Computed values

When CdZnNCl in R3m is calculated with DFT (PBEsol), the lattice constant a is 3.462 Å, the lattice constant c is 20.59 Å, the density is 5.296 g/cm³, the mean distance to the nearest neighbour is 2.180 Å and the shortest distance between two atoms is 2.011 Å. We ran DFT (PBEsol) on ScBAl2N4 in P-42m and found that its lattice constant a is 4.390 Å, its lattice constant c is 4.167 Å, its density is 3.428 g/cm³, its mean distance to the nearest neighbour is 1.767 Å and its mean distance from B to its 4 nearest neighbours is 1.657 Å. When the point defect Fe_{Co} in NbCoPb in Imm2 (doped with 25% iron and biaxially strained by +3% in the (110) plane) is calculated with DFT (PBEsol), the lattice constant a is 4.116 Å, the lattice constant b is 4.353 Å, the lattice constant c is 6.157 Å, the mean distance from the doped site to its 8 nearest neighbours is 2.620 Å and the change in volume per atom is 0.250 %. We ran DFT (PBEsol) on Ge3Si in P3m1 and found that its lattice constant a is 3.960 Å and its lattice constant c is 6.527 Å. When ordered Zr0.5Ti0.5O2 in P2/c is calculated with DFT (PBEsol), the lattice constant a is 5.476 Å, the lattice constant b is 5.493 Å, the lattice constant c is 5.755 Å, the density is 4.407 g/cm³, the mean distance to the nearest neighbour is 1.947 Å and the β of the conventional cell is 117.9 °. Experiment gives Zr0.5Ti0.5O2 (orthorhombic, Pbcn) a density of 5.15 g/cm³ (theoretical density from unit cell). We ran DFT (r2SCAN) on the point defect Cd_{Al} in face-centered cubic Al (3.7% Cd substitution) and found that its lattice constant a is 4.011 Å, its mean distance from the doped site to its 12 nearest neighbours is 2.871 Å and its change in volume per atom is 1.650 %. We ran DFT (PBE) on GeSiN2O in Cm and found that its lattice constant a is 10.27 Å, its lattice constant b is 3.006 Å, its lattice constant c is 4.822 Å, its density is 3.636 g/cm³, its mean distance to the nearest neighbour is 1.712 Å and its β of the conventional cell is 117.4 °. We ran DFT (PBE) on GeSi2 in Cm and found that its lattice constant a is 20.35 Å, its lattice constant b is 3.919 Å, its lattice constant c is 6.471 Å and its β of the conventional cell is 90.00 °. When the point defect Sb_{S} in sulvanite Cu3TaS4 (site fraction 1/16) is calculated with DFT (PBE), the lattice constant a is 5.593 Å, the mean distance from the doped site to its 4 nearest neighbours is 2.647 Å and the change in volume per atom is 1.419 %. When the point defect Au_{Co} in Fe7Co in Im-3m (site fraction 1/4) is calculated with DFT (PBE), the lattice constant a is 5.736 Å, the mean distance from the doped site to its 8 nearest neighbours is 2.579 Å and the change in volume per atom is 2.838 %. When TiSi in Cmmm is calculated with DFT (PBEsol), the lattice constant a is 3.607 Å, the lattice constant b is 4.135 Å, the lattice constant c is 3.789 Å, the density is 4.464 g/cm³, the mean distance to the nearest neighbour is 2.616 Å and the shortest distance between two atoms is 2.616 Å. Measurements on TiSi (yeite, FeB type, Pnma) find a density of 4.24 g/cm³ (single crystal, calculated from EBSD cell and empirical formula). We ran DFT (PBEsol) on CsICl2 in R-3m and found that its lattice constant a is 6.199 Å and its lattice constant c is 12.32 Å. Measurements on it find a = 6.326, c = 12.212 Å (diffraction). We ran DFT (PBEsol) on NiSi2 in Fm-3m and found that its lattice constant a is 5.388 Å, its density is 4.878 g/cm³, its mean distance to the nearest neighbour is 2.333 Å and its shortest distance between two atoms is 2.333 Å. Experiment gives it a = 5.406 Å (cubic) and a density of 4.83 g/cm³ (cubic, 298 K). When the point defect Te_{Sb} (site 1 of 4) in ordered GaAs0.2Sb0.8 in R3m (6.25% Te substitution) is calculated with DFT (PBEsol), the lattice constant a is 4.279 Å, the lattice constant c is 52.23 Å, the mean distance from the doped site to its 4 nearest neighbours is 2.735 Å and the change in volume per atom is 0.920 %. We ran PBE+D3(BJ) on InS in C2/m and found that its lattice constant a is 11.69 Å, its lattice constant b is 3.973 Å, its lattice constant c is 4.240 Å, its density is 5.305 g/cm³, its mean distance to the nearest neighbour is 2.553 Å and its β of the conventional cell is 110.9 °. In the lab, InS (orthorhombic, Pnnm) shows a density of 5.2 g/cm³ (298 K). When TiTaN2 in P-3m1 is calculated with DFT (PBE), the lattice constant a is 2.935 Å, the lattice constant c is 5.594 Å, the density is 10.22 g/cm³, the mean distance to the nearest neighbour is 2.183 Å and the shortest distance between two atoms is 2.168 Å. We ran DFT (PBEsol) on the point defect Nb_{W} (site 5 of 5) in ordered WGe0.4Si1.6 in I4mm (10% Nb substitution) and found that its lattice constant a is 3.228 Å, its lattice constant c is 39.67 Å, its mean distance from the doped site to its 10 nearest neighbours is 2.660 Å and its change in volume per atom is 0.645 %. We ran PBE+D3(BJ) on Sb substituting for Mo in MoWSe4 in P-3m1 (25% Sb) and found that its lattice constant a is 3.299 Å, its lattice constant c is 25.81 Å, its mean distance from the doped site to its 6 nearest neighbours is 2.815 Å and its change in volume per atom is 2.555 %. When ordered Mg0.5Zn0.5F2 in Cmmm is calculated with DFT (LDA), the lattice constant a is 6.474 Å, the lattice constant b is 6.506 Å, the lattice constant c is 3.048 Å, the density is 4.285 g/cm³, the mean distance to the nearest neighbour is 1.965 Å and the shortest distance between two atoms is 1.953 Å. We ran DFT (PBEsol) on ordered Sn0.375Si0.125Ge0.5 in P3m1 and found that its lattice constant a is 4.214 Å and its lattice constant c is 13.85 Å. We ran DFT (PBEsol) on Zr2AlN MAX phase and found that its lattice constant a is 3.221 Å, its lattice constant c is 14.30 Å, its density is 5.773 g/cm³, its mean distance to the nearest neighbour is 2.427 Å and its shortest distance between two atoms is 2.247 Å. We ran DFT (PBEsol) on the point defect Te_{As} (site 3 of 4) in ordered GaAs0.8Sb0.2 in Cm (site fraction 1/12) and found that its lattice constant a is 13.62 Å, its lattice constant b is 4.100 Å, its lattice constant c is 10.08 Å, its mean distance from the doped site to its 4 nearest neighbours is 2.705 Å and its change in volume per atom is 3.027 %. When ordered Si0.5Ge0.5 in Pmm2 is calculated with DFT (PBE), the lattice constant a is 3.975 Å, the lattice constant b is 7.940 Å, the lattice constant c is 5.598 Å, the density is 3.786 g/cm³, the mean distance to the nearest neighbour is 2.405 Å and the shortest distance between two atoms other than H is 2.375 Å. When the point defect P_{O} (4-fold site) in M'-YTaO4 (6.25% P substitution) is calculated with DFT (PBEsol), the lattice constant a is 5.129 Å, the lattice constant b is 5.434 Å, the lattice constant c is 5.534 Å, the mean distance from the doped site to its nearest neighbour is 2.383 Å and the change in volume per atom is 5.068 %. When ordered Na0.5Li0.5Cl in R-3m is calculated with DFT (PBEsol), the lattice constant a is 3.758 Å, the lattice constant c is 18.66 Å, the density is 2.201 g/cm³, the mean distance to the nearest neighbour is 2.631 Å and the shortest distance between two atoms is 2.590 Å. When La2BiO2 in I4/mmm is calculated with DFT (PBE), the lattice constant a is 4.093 Å, the lattice constant c is 14.30 Å, the density is 7.193 g/cm³, the mean distance to the nearest neighbour is 2.651 Å and the shortest distance between two atoms is 2.380 Å. Measurements on La2BiO2 (I4/mmm) find a = 4.084 Å (powder). We ran DFT (r2SCAN) on YSc6N7 in C2/m and found that its lattice constant a is 14.09 Å, its lattice constant b is 3.230 Å, its lattice constant c is 7.921 Å and its β of the conventional cell is 112.0 °. We ran DFT (r2SCAN) on Zr2Ga in I4/mcm and found that its lattice constant a is 6.701 Å, its lattice constant c is 5.439 Å, its density is 6.858 g/cm³, its mean distance to the nearest neighbour is 2.826 Å and its mean distance from Zr to its 5 nearest neighbours is 2.887 Å. Measurements on Zr2Ga (I4/mcm) find a = 6.712, c = 5.443 Å (CuAl2 type). When the point defect Au_{Pd} (site 1 of 2) in NaPd3 in I4/mmm (site fraction 1/24) is calculated with DFT (PBEsol), the lattice constant a is 3.950 Å, the lattice constant c is 7.910 Å, the mean distance from the doped site to its 12 nearest neighbours is 2.812 Å and the change in volume per atom is 0.620 %. When the point defect Mn_{Cu} in CoNiCu in P3m1 (11.1% Mn substitution) is calculated with DFT (PBEsol), the lattice constant a is 2.469 Å, the lattice constant c is 6.088 Å, the mean distance from the doped site to its 12 nearest neighbours is 2.491 Å and the change in volume per atom is 0.315 %. When cubic SrTiO3 in Pm-3m is calculated with DFT (LDA), the lattice constant a is 3.862 Å, the density is 5.291 g/cm³, the mean distance to the nearest neighbour is 2.091 Å and the mean distance from Ti to its 6 nearest neighbours is 1.931 Å. Experiment gives it a = 3.91 Å (single crystal, 298 K, (110)-oriented substrate, X-ray diffraction) and a density of 5.13 g/cm³ (synthetic). We ran DFT (r2SCAN) on NaCl-type SrS and found that its lattice constant a is 6.047 Å, its density is 3.596 g/cm³, its mean distance to the nearest neighbour is 3.023 Å and its mean distance from S to its 6 nearest neighbours is 3.023 Å. As measured, it has a = 6.02 Å (298 K) and a density of 3.7 g/cm³ (cubic, 288 K).